First-principles data

Calculations on LaIn4 (Imma) with DFT-r2SCAN yield a B_0 of 54 GPa.
Calculations on Sc3Pd4 (R-3) with DFT-r2SCAN yield a B_0 of 121 GPa.
Calculations on TlIO4 (#88) with DFT-r2SCAN yield a B_0 of 27 GPa.
With DFT-r2SCAN, we obtain for Fe5Co6Si (#71) a B_0 of 204 GPa.
Calculations on K2ZnH4 (#62) with DFT-r2SCAN yield a B_0 of 19 GPa.
With r²SCAN+rVV10, we obtain for HBO2 (#14) a B_0 of 32 GPa.
Calculations on Cd2(AsO4)F (#15) with DFT-r2SCAN yield a B_0 of 94 GPa.
Calculations on Mg7In2Ga (#156) with DFT-r2SCAN yield a B_0 of 43 GPa.
With DFT-r2SCAN, we obtain for Sc5As2Te2 (#64) a B_0 of 71 GPa.
Calculations on Sr3AlSbO7 (#107) with DFT-r2SCAN yield a B_0 of 121 GPa.
With DFT-r2SCAN, we obtain for V4CrRh (#65) a B_0 of 166 GPa.
With r²SCAN+U, we obtain for Sr2BiNiO6 (#14) a B_0 of 123 GPa.
With DFT-r2SCAN, we obtain for natrolite (Na2Al2Si3O10·2H2O) a B_0 of 54 GPa. In the lab, it shows a bulk modulus of 46.6 GPa (natrolite).
With DFT-r2SCAN, we obtain for Mg2Co2In (#71) a B_0 of 78 GPa.
Calculations on Ag2ScGaS4 (#82) with DFT-r2SCAN yield a B_0 of 64 GPa.
With r²SCAN+rVV10, we obtain for GeTe (#62) a B_0 of 25 GPa. Experimentally, GeTe (rhombohedral, R3m) has a bulk modulus of 38.7 GPa (ceramic, 300 K, derived from ultrasonic sound velocities).
With DFT-r2SCAN, we obtain for CaCuIn4 (#63) a B_0 of 55 GPa.
With DFT-r2SCAN, we obtain for Mn3Ga4 (C2/m) a B_0 of 78 GPa.
With DFT-r2SCAN, we obtain for LaSc4Cu5 (P4/mmm) a B_0 of 86 GPa.
Calculations on CoNi2 (#11) with DFT-r2SCAN yield a B_0 of 222 GPa.
With DFT-r2SCAN, we obtain for LaRh2Ir3 (#191) a B_0 of 221 GPa.
Calculations on NbRhGa2 (P4/mmm) with DFT-r2SCAN yield a B_0 of 182 GPa.
Calculations on PtGeSe (#198) with DFT-r2SCAN yield a B_0 of 135 GPa.
With DFT-r2SCAN, we obtain for La3Sc2S7 (#8) a B_0 of 78 GPa.
Calculations on Ag2Cr3TaS8 (#17) with DFT-r2SCAN yield a B_0 of 81 GPa.
Calculations on CaAuScSe3 (#11) with DFT-r2SCAN yield a B_0 of 56 GPa.
With DFT-r2SCAN, we obtain for TiCo6P4 (P-6m2) a B_0 of 233 GPa.
With DFT-r2SCAN, we obtain for Fe2As3Se (#6) a B_0 of 111 GPa.
With DFT-r2SCAN, we obtain for CaGa2Sb2O7 (#155) a B_0 of 61 GPa.
Calculations on SiSe (#36) with r²SCAN+rVV10 yield a B_0 of 30 GPa.
With DFT-r2SCAN, we obtain for VNi6Pd (#123) a B_0 of 216 GPa.
With r²SCAN+U+rVV10, we obtain for β-Tl4CrI6 a B_0 of 18 GPa.